tetragonal GdMn<sub>2</sub>Si<sub>2</sub> in I4/mmm, -0.8% (001) biaxial strain by optPBE-vdW -> net magnetic moment μ 2.08 Bohr magnetons per atom [expt.: unstrained GdMn2Si2 (tetragonal ThCr2Si2-type, I4/mmm): saturation moment per atom = 0.9 μB (5 K, vibrating sample magnetometry)]
tetragonal LiYO<sub>2</sub> in P4/nmm, at the lattice parameters of LiBiO<sub>2</sub> by rev-vdW-DF2 -> CBM effective mass 0.61 mₑ
hexagonal Hf<sub>3</sub>Rh<sub>2</sub>CoAl<sub>3</sub> in P-62m by r2SCAN -> volumetric mass density 10.03 g/cm^3, mean NN distance 2.590 angstrom, unit-cell edge length a 6.926 angstrom, unit cell dimension c 3.512 angstrom, average distance from the Co site to its 6 nearest neighbors 2.431 angstrom
tetragonal Mg<sub>3</sub>BN<sub>3</sub> in P4/mmm, +0.5% [001] uniaxial strain by PBEsol -> atomic volume 10.7 Å³ per atom [expt.: unstrained Mg3BN3 (P63/mmc): volume = 12.46 Å³/atom (diffraction)]
rhombohedral MgMnRu<sub>2</sub> in R-3m, -1.5% (0001) biaxial strain by BEEF-vdW -> net magnetic moment μ 0.00 Bohr magnetons per atom
InB6N4P3 in Imm2 by r2SCAN -> calculated E<sub>gap</sub> 0.30 eV
hexagonal AlWMo<sub>2</sub>Co<sub>12</sub> in P-6m2 by PBEsol -> volumetric mass density 10.49 g/cm^3, mean NN distance 2.440 angstrom, unit-cell edge length a 5.019 angstrom, unit cell dimension c 8.049 angstrom, average distance from the Al site to its 12 nearest neighbors 2.514 angstrom
orthorhombic MgScNO in Pbcm, external pressure of 3 GPa by r2SCAN -> atomic volume 12.1 Å³ per atom
hexagonal SiHI<sub>3</sub> in P6<sub>3</sub>, external pressure of 2 GPa by DD-r2SCANH+SOC -> calculated E<sub>gap</sub> 4.73 eV
orthorhombic Cd<sub>2</sub>PtSn in Cmc2<sub>1</sub> by r2SCAN -> atomic volume 21.0 Å³ per atom
tetragonal Ge<sub>4</sub>SnO<sub>5</sub> in I4 by MACE-MPA-0 (machine-learned potential) -> formation energy per atom -1.06 eV atom⁻¹
tetragonal Np in P4/nmm, +3.6% (001) biaxial strain by SevenNet-l3i5 (machine-learned potential) -> lowest q = 0 optical phonon frequency ν<sub>opt</sub> (minus sign if imaginary) 30.81 1/cm